* monoclinic ordered In0.625Ga0.375Te0.375Se0.625 (space group Cm, monoclinic): PBE+D3(BJ) unit cell dimension a 33.93 Å, length of lattice vector b 4.048 Å, lattice constant c 7.040 Å, density 5.467 g/cc, average distance from each atom to its closest neighbor 2.615 Å, β (conventional cell) 101.3 deg
* orthorhombic ordered Sc0.6In0.4N (space group Immm, orthorhombic): DFT (LDA) unit cell dimension a 3.189 Å, length of lattice vector b 4.519 Å, lattice constant c 15.84 Å, density 6.321 g/cc, average distance from each atom to its closest neighbor 2.219 Å, shortest bond length from N to its first coordination sphere 2.173 Å
* monoclinic WMo2VTe8 (space group Pm, monoclinic), (001) biaxial strain, ε = -1%: PBE+D3(BJ) unit cell dimension a 6.257 Å, length of lattice vector b 3.435 Å, lattice constant c 13.20 Å, density 8.495 g/cc, average distance from each atom to its closest neighbor 2.710 Å, shortest bond length from Te to its first coordination sphere 2.658 Å
* NaAg4Sb2 (space group R-3m), -1.5% uniaxial strain along [1-100]: DFT-PBEsol unit cell dimension a 4.594 Å, lattice constant c 24.83 Å, density 7.571 g/cc, average distance from each atom to its closest neighbor 2.842 Å, shortest bond length from Ag to its first coordination sphere 2.750 Å, longest center-to-vertex distance in the Ag coordination polyhedron 3.525 Å
* hexagonal perovskite RbNiCl3, (0001) biaxial strain, ε = -0.75%: DFT-PBE unit cell dimension a 7.058 Å, lattice constant c 5.989 Å, density 3.220 g/cc, average distance from each atom to its closest neighbor 2.636 Å, shortest bond length from Ni to its first coordination sphere 2.412 Å, longest center-to-vertex distance in the Ni coordination polyhedron 2.412 Å; vs expt.: unstrained RbNiCl3 (P63/mmc): a = 6.955, c = 5.906 Å (diffraction)
* orthorhombic GdRu2Al10 (space group Cmcm, orthorhombic): PBE+U unit cell dimension a 9.112 Å, length of lattice vector b 10.25 Å, lattice constant c 9.169 Å
* monoclinic Nb2O2F3 (space group C2/c, monoclinic), (001) biaxial strain, ε = +2%: DFT-PBEsol unit cell dimension a 13.19 Å, length of lattice vector b 5.263 Å, lattice constant c 5.619 Å, density 5.001 g/cc, average distance from each atom to its closest neighbor 2.019 Å, shortest bond length from F to its first coordination sphere 2.076 Å; vs expt.: Nb2O2F3 (C2/c): b = 5.161 Å (X-ray diffraction, on the paper's own axes)
* tetragonal ordered Cd0.5Zn0.5SnO2 (space group P4mm, tetragonal), under an applied pressure of 3 GPa: rev-vdW-DF2 unit cell dimension a 3.955 Å, lattice constant c 15.49 Å, density 6.569 g/cc, average distance from each atom to its closest neighbor 2.163 Å